DFT results

HgMg3S2Te2 (P3m1) was studied in DFT (PBEsol), where its a-axis lattice constant equals 4.305 Å, its c-axis lattice parameter equals 13.94 Å, its mass density equals 4.398 g/cm^3, its mean nearest-neighbor separation equals 2.565 Å and its shortest interatomic distance d_min equals 2.442 Å. Mn3Se2Te (P-3m1) was studied in DFT (PBEsol), where its a-axis lattice constant equals 3.826 Å and its c-axis lattice parameter equals 9.371 Å. Experiment gives Zn3P2S8 (P-4n2) a = 7.823, c = 9.053 Å (diffraction). Within DFT (PBEsol), Zn3P2S8 (P-4n2) is found to have an a-axis lattice constant of 7.727 Å and a c-axis lattice parameter of 9.047 Å. Within DFT (PBE), Al substituting for Si in alpha-ZrSi (Pnma) (under -1.6% of biaxial strain in the (001) plane, 6.25% Al) is found to have a near-Fermi-level density of states (DOS, window half-width ≈ 0.4 eV) of 0.304 states/eV per atom. Within MACE-MPA-0+D3(BJ) (machine-learned potential), a sheet of In3GaSe4 (Pm) (1-layer slab) is found to have an energy of cleavage of 0.27 J/m^2. Within PET-OMat-S (machine-learned potential), the (001) surface plane of SrLaI4 (C2/c) (slab thickness = 12.4 Å) is found to have a surface energy per unit area of 0.22 J/m^2. Within DFT (PBEsol), the (11-20) surface plane of MgZrO3 (R3c) (slab thickness = 5.3 Å) is found to have an E_vac − E_VBM of 6.12 eV. Within DFT-LDA, LiRuN (P63mc) (+1.6% biaxial strain in the (0001) plane, indexed on the ordered cell) is found to have a theoretical widest DOS gap near the Fermi level EF of 0.326 eV and a theoretical occupied-unoccupied gap of 0.326 eV. Cd2Bi2S4IBr (Cm) was studied in MACE-MPA-0 (machine-learned potential), where its polycrystalline transverse sound velocity equals 1.525 km s⁻¹ and its θD^el equals 167.0 K. The (100) surface of Cu3Se2 (P-421m) (12.5 Å film) was studied in DFT (PBEsol), where its near-Fermi-level density of states (DOS, window half-width ≈ 0.2 eV) equals 0.688 states/eV per atom. Within HSE06@PBE, Ga6P3Sb2As (C2) is found to have a theoretical Eg^dir of 1.054 eV. A substitutional Ga impurity at the Al site in InScAlN3 (P3m1) (1 of 4 replaced) was studied in r2SCAN meta-GGA, where its a-axis lattice constant equals 3.142 Å, its c-axis lattice parameter equals 7.654 Å, its average distance from the dopant site to its 6 nearest neighbors equals 2.164 Å and its ΔV_atom/V_atom equals 0.923 %.